DFT results

NiCoRuSi6 (Imm2)
functional: RPBE
volume: 14.1 Å³/atom

rhombohedral Al4C3, +1% uniaxial strain along [0001]
functional: GGA-PBE
volume: 11.8 Å³/atom
lab value: unstrained Al4C3 (R-3m): volume 11.42 Å³/atom (diffraction)

orthorhombic NiSi (Pnma)
functional: SevenNet-l3i5 (machine-learned potential)
volume: 12.2 Å³/atom
lab value: volume 12.10 Å³/atom (diffraction)

ordered Sn0.25Si0.25Ge0.5 (I-42d), -3% biaxial strain in the (001) plane
functional: GGA-PBE
volume: 24.7 Å³/atom

TaNb2VO10 (Pm), at 4.5 GPa
functional: GGA-PBE
volume: 12.8 Å³/atom

ordered SnZr0.5Ti0.5O3 (P4mm)
functional: GGA-PBE
volume: 14.3 Å³/atom

ordered Hf0.4Ti0.6N (Immm), +0.8% biaxial strain in the (001) plane
functional: CHGNet 0.3.0 (machine-learned potential)
volume: 10.6 Å³/atom

CuAu-ordered GaP0.5As0.5
functional: PBE+SOC
volume: 22.6 Å³/atom

ordered Ga0.2Al0.8As (R3m)
functional: GGA-PBE
volume: 23.6 Å³/atom

HgInNaSc (P4/nmm)
functional: GGA-PBE
volume: 23.2 Å³/atom

LiSbO2 (P4mm), +1.6% uniaxial strain along [110]
functional: LDA
volume: 13.7 Å³/atom

Cu6Pt (R-3m), -1% biaxial strain in the (0001) plane
functional: GGA-PBEsol
volume: 12.0 Å³/atom

Al6Cu2Mo2Ta (Cm), +1.6% biaxial strain in the (001) plane
functional: PET-OMat-S (machine-learned potential)
volume: 15.2 Å³/atom

GaAl2 (P-3m1), -1.5% uniaxial strain along [0001]
functional: r²SCAN
volume: 16.3 Å³/atom

rock-salt LiH
functional: PBE+D3
volume: 7.5 Å³/atom
lab value: volume 8.16 Å³/atom (diffraction)

Al (Fm-3m), at 4 GPa
functional: revTPSS
volume: 15.4 Å³/atom
lab value: Al (Fm-3m) at ambient pressure: volume 16.60 Å³/atom (diffraction)

51R-SiC (R3m), +3% biaxial strain in the (0001) plane
functional: PET-OMat-S (machine-learned potential)
volume: 11.1 Å³/atom
lab value: unstrained SiC (51-layer polytype, R3m): volume 10.34 Å³/atom (diffraction)

CuAsH4 (Cmmm)
functional: LDA
volume: 8.5 Å³/atom

In2NP (P3m1)
functional: LDA
volume: 19.6 Å³/atom

InTe (P63/mmc), at 2 GPa
functional: PBE+D3(BJ)
volume: 33.1 Å³/atom
lab value: InTe (Fm-3m) at ambient pressure: volume 29.22 Å³/atom (diffraction)

GaLi3 (Fm-3m)
functional: GGA-PBEsol
volume: 15.5 Å³/atom

HfAl2MgO6 (P4/mmm)
functional: GGA-PBEsol
volume: 9.4 Å³/atom

PbK2GeO4 (C2)
functional: r²SCAN
volume: 17.6 Å³/atom

chalcopyrite SnCdAs2
functional: r²SCAN
volume: 28.4 Å³/atom

ordered In0.5Al0.25Ga0.25P0.75As0.25 (Pmm2), at 2 GPa
functional: r²SCAN
volume: 22.9 Å³/atom

ZrPb2GeO6 (Amm2)
functional: GGA-PBEsol
volume: 13.5 Å³/atom

Ga3AlAs2P2 (Cm)
functional: r²SCAN
volume: 21.5 Å³/atom

LiOH (P4/nmm), -2% biaxial strain in the (001) plane
functional: LDA
volume: 7.8 Å³/atom
lab value: unstrained LiOH (P4/nmm): volume 9.08 Å³/atom (diffraction)

Al3B5N8 (Pmm2), at 1 GPa
functional: rev-vdW-DF2
volume: 10.0 Å³/atom

B2 AlSc
functional: r²SCAN
volume: 19.2 Å³/atom

YSiGeNbS8 (I-4m2)
functional: MACE-MPA-0 (machine-learned potential)
volume: 22.5 Å³/atom

B2 CoAl (Pm-3m)
functional: GGA-PBE
volume: 11.7 Å³/atom